DFT results

| Compound | Symmetry | Case | Method | Remark | Result | experiment |
|---|---|---|---|---|---|---|
| Y6AlGaN8 | C2/m | on the lattice of Y6ScGaN8 | LDA | - | mean NN distance 2.320 Å; mean Al-site bond distance (CN = 6) 2.220 Å | - |
| Pb2ZrTiO6 | P4mm | -1% biaxial strain in the (001) plane | PET-OMat-S (machine-learned potential) | - | total energy per atom referenced to zero strain 1.067 meV/atom; average of the two in-plane principal stresses (tension taken as positive) -1.093 GPa | - |
| trigonal ordered ZnSe0.5Te0.5 | P3m1, no. 156 | - | PBE+D3(BJ) | without LO-TO splitting | ω_max(Γ) 215 1/cm | - |
| trigonal Ge2Ga2S5 | P-3m1, no. 164 | - | rev-vdW-DF2 | - | volume 19.3 Å3/atom | - |
| rhombohedral AgCrS2 | R3m, no. 160 | ferromagnetic | AM05 | doubtful: it includes the strain energy of another functional's geometry | E_f -0.39 eV atom⁻¹ | - |
| ZrTiN2 | C2/m | - | LDA | - | E_f -2.35 eV atom⁻¹ | - |
| LiRhPtBi | F-43m | at 6 GPa | GGA-PBE | - | avg. Fermi velocity v_F 2.965 10⁵ m/s | - |
| marcasite-type RuSb2 | - | biaxially strained by +1% in the (001) plane | PET-OMat-S+D3(BJ) (machine-learned potential) | - | volume 21.4 Å3/atom | unstrained RuSb2 (Pnnm): volume 21.05 Å³/atom (diffraction) |
| Al2PSb | R3m | at 2 GPa | PET-OMat-S (machine-learned potential) | - | single-crystal elastic constant C44 28.48 GPa | - |
| orthorhombic PbCd4Se5 | Imm2, no. 44 | - | vdW-DF2 | doubtful | average electron effective mass 0.60 m_0 | - |
| hexagonal TiGeC2 | P63mc, no. 186 | biaxially strained by +1.6% in the (0001) plane | LDA | - | out-of-plane strain normal to (0001) -0.887 % | - |
| tetragonal RbGaH4 | I-4m2, no. 119 | strained +4.5% in shear between [001] and [110] | r²SCAN | - | average electron effective mass 0.39 m_0 | - |
| beta-cristobalite SiO2 | Fd-3m, no. 227 | - | PBE+D3(BJ) | doubtful | directional harmonic mean hole mass ⟨1/m_h*⟩⁻¹ 1.580 m_0 | - |
| hexagonal K2AgAs | P63/mmc, no. 194 | - | GGA-PBEsol | without LO-TO splitting | ω_max(Γ) 154 1/cm | - |
| hexagonal WSTe | P-6m2, no. 187 | biaxially strained by +2.4% in the (0001) plane | PET-MAD-S 1.6+D3(BJ) (machine-learned potential) | without LO-TO splitting | ω_max(Γ) 400 1/cm | - |
| trigonal AuSbSn2 | P-3m1, no. 164 | - | GGA-PBEsol | doubtful | avg. Fermi velocity v_F 9.673 10⁵ m/s | - |